formula, symmetry, system, experiment, theory, remark, result
Ba2ZrTiO6, P4/mmm, -, -, r2SCAN, -, hole mass (harmonic mean over directions) 1.287 m_e
CaTiO3 (calcium titanate), P4mm, -, "CaTiO3 (perovskite, orthorhombic, Pnma): density 4.01 g/cm³", PBE, -, density 3.543 g/cm³; mean distance to the nearest neighbour 1.963 Å; lattice constant a 3.771 Å; mean distance from the Ca site to its 4 nearest neighbours 2.367 Å
Ba3Ti2SnO9, Cmmm, -, -, PBEsol, -, calculated band gap 2.31 eV
SnSiSe4, F-43m, -, -, MACE-MPA-0 (machine-learned potential), -, volume 65.4 Å³/atom
SrHI (strontium hydride iodide), P4/nmm, -, -, PBE+D3(BJ), -, static dielectric constant 9.0
InGa3Al2Sb6, Cm, -, -, PBEsol, -, volume 29.8 Å³/atom
wolframite-type scandium tantalate, -, -, -, PBEsol, -, formation energy -3.28 eV/atom
CaPbHf2O6, P4/mmm, -, -, PBE0@PBE, -, calculated smallest direct gap 5.181 eV
double perovskite Cs2AgInF6, Fm-3m, -, -, PBEsol, -, volume 18.3 Å³/atom
Rb2NiTe2, Immm, +1% uniaxial strain along [010], -, PBE, -, lattice constant a 3.904 Å; lattice constant b 8.263 Å; lattice constant c 10.88 Å; density 4.587 g/cm³; mean distance to the nearest neighbour 3.013 Å; shortest distance from Rb to its first shell of neighbours 3.689 Å
Mg3ZnTe4, P-43m, +2% (111) biaxial strain, -, PBE, -, "hole mass (harmonic mean over directions) 0.345 m_e; energy relative to the unstrained cell 5.411 meV/atom; mean in-plane stress, positive in tension 1.295 GPa"
cubic perovskite rubidium zinc fluoride, -, "+1.5% (111) biaxial strain, out-of-plane dimension fixed", -, GW (G₀W₀@PBE), -, calculated band gap 6.68 eV
anatase titanium dioxide, I4_1/amd, uniaxial strain ε = -2% along [110], -, PBEsol, -, "energy relative to the unstrained cell 2.427 meV/atom; uniaxial stress, positive in tension -3.332 GPa"
SnSi4C5, R3m, -, -, WC, doubtful: the gap is so narrow that the bands may be inverted, hole mass (harmonic mean over directions) 0.566 m_e
Na5AuO2S, P4/mmm, "-2.4% (001) biaxial strain, out-of-plane dimension fixed", -, PET-OMAD-S (machine-learned potential), -, "energy relative to the unstrained cell 6.163 meV/atom; mean in-plane stress, positive in tension -2.257 GPa"
MgEu, Pm-3m, uniaxial strain ε = -1% along [001], -, r2SCAN, -, magnetic moment 3.62 μB/atom
AgCd, Pm-3m, -, volume 18.46 Å³/atom (diffraction), r2SCAN, -, volume 18.8 Å³/atom
MoNbS4, P-6m2, -, -, r²SCAN+D3(BJ), -, elastic constant C33 57.99 GPa; elastic constant C44 11.66 GPa; Poisson's ratio (Hill average) 0.258
PbSi, F-43m, -, -, r2SCAN, doubtful: it includes the strain energy of another functional's geometry, formation energy 0.42 eV/atom
AlB5N3P3, Amm2, -, -, PBE+D3(BJ), doubtful, density of states within about 0.4 eV of the Fermi level 0.135 states/eV per atom
AgIn, P-6m2, uniaxial strain ε = +0.75% along [11-20], -, r2SCAN, -, volume 20.7 Å³/atom
Ge3Si3N8, Imm2, -, -, PBE, -, electron effective mass 0.38 m_e
Ba2CoNiSe4, P4mm, -, -, SevenNet-l3i5 (machine-learned potential), -, bulk modulus 47 GPa
PtNi5, C2/m, -, -, MACE-MPA-0 (machine-learned potential), -, volume 11.8 Å³/atom
MgScGaSnN4, Pm, +3.6% biaxial strain in the (100) plane, -, HSE06+D3(BJ)-ATM, -, calculated band gap 2.12 eV
NaLiH2, P4/mmm, -, -, r2SCAN, -, hole mass (harmonic mean over directions) 0.736 m_e
TiMo3, Pm-3n, -, -, EAM (force field), -, volume 16.4 Å³/atom
Li2GaAlO4, C2/m, +3% (010) biaxial strain, -, PBEsol, -, volume 8.9 Å³/atom
Pt3SeS5, -, "sheet, +2.25% biaxial strain in its plane", -, rSCAN, -, "energy relative to the unstrained cell 13.01 meV/atom; mean in-plane stress, positive in tension 2.500 N/m"
SiGeO4, Cmmm, -, -, PBE, -, formation energy -2.00 eV/atom
LaGdRu6Sn4, P6/mmm, -, -, r2SCAN, -, density of states within about 0.4 eV of the Fermi level 0.874 states/eV per atom; spin polarisation near the Fermi level -21.78 %; largest spin moment on one atom 6.776 μB
WMo2N3, P-3m1, uniaxial strain ε = -1% along [0001], -, r2SCAN, -, lattice constant a 2.857 Å; lattice constant c 16.98 Å; density 11.56 g/cm³; mean distance to the nearest neighbour 2.167 Å; shortest distance from W to its first shell of neighbours 2.165 Å; longest distance from W to its first shell of neighbours 2.169 Å